Computed values

Formula, Symmetry, Case, experiment, Theory, Remark, Result
SiO2, P2_1, -, SiO2 (phase not stated): band gap = 9.0 eV (300 K), SOGGA11-X, -, calculated widest gap near the Fermi level 9.570 eV; calculated gap between filled and empty levels 9.570 eV
NiO2, -, "substitutional sulfur on the oxygen site (S_{O}) in a sheet, 1 out of 24", -, HSEsol, -, calculated widest gap near the Fermi level 2.758 eV; calculated gap between filled and empty levels 2.758 eV
BiTlLi2Cl6, R-3, "substitutional zinc on the lithium site (Zn_{Li}), 1 out of 6", -, HSE06, -, calculated widest gap near the Fermi level 2.144 eV; calculated gap between filled and empty levels 1.755 eV; net spin moment of the cell 1 μB; largest spin moment on one atom 0.468 μB
Ti2LaNaO6, Pmn2_1, -, -, HSE06, -, calculated widest gap near the Fermi level 3.668 eV; calculated gap between filled and empty levels 3.668 eV
Al4Ga3As7, Imm2, "substitutional tin on the arsenic site (Sn_{As}) (site 2 of 4), 1 out of 14", -, r2SCAN+D3(BJ)-ATM, -, calculated widest gap near the Fermi level 0.885 eV; calculated gap between filled and empty levels 0.000 eV
Li4Cl3Br, Pm-3m, "Hg substituting for Li (next to 6 Cl), 1 in 16", -, r2SCAN, -, calculated widest gap near the Fermi level 3.281 eV; calculated gap between filled and empty levels 0.426 eV
ZnCdS2, F-43m, "neutral sulfur vacancy defect (Vac_{S}) (next to 4 Cd), 32-atom supercell", -, r2SCAN, -, calculated widest gap near the Fermi level 2.172 eV; calculated gap between filled and empty levels 2.172 eV
La3CuSnS7, P63, "Ag substituting for Cu, 1 in 4", -, HSE06, -, calculated widest gap near the Fermi level 2.917 eV; calculated gap between filled and empty levels 2.917 eV
rhombohedral BiAlO3, R3c, "Cu substituting for Al, 1 in 8", -, HSE06, -, calculated widest gap near the Fermi level 2.118 eV; calculated gap between filled and empty levels 1.963 eV; net spin moment of the cell 2 μB; largest spin moment on one atom 1.036 μB
Mg3Hg2ZnTe6, P3m1, "As substituting for Te (next to 4 Hg), 1 in 18", -, PBE0, "doubtful: the k-mesh, or the interpolation on it, may be too coarse", calculated widest gap near the Fermi level 0.832 eV
Te, P3_121, "substitutional copper (Cu_{Te}), 1 out of 27", undoped Te (P3121): band gap = 0.33 eV, HSE06, -, calculated widest gap near the Fermi level 0.303 eV; calculated gap between filled and empty levels 0.000 eV
SnPb3Se4, Pmn2_1, "substitutional antimony on the lead site (Sb_{Pb}) (site 1 of 2), 1 out of 12", -, HSE06, -, calculated widest gap near the Fermi level 0.280 eV; calculated gap between filled and empty levels 0.000 eV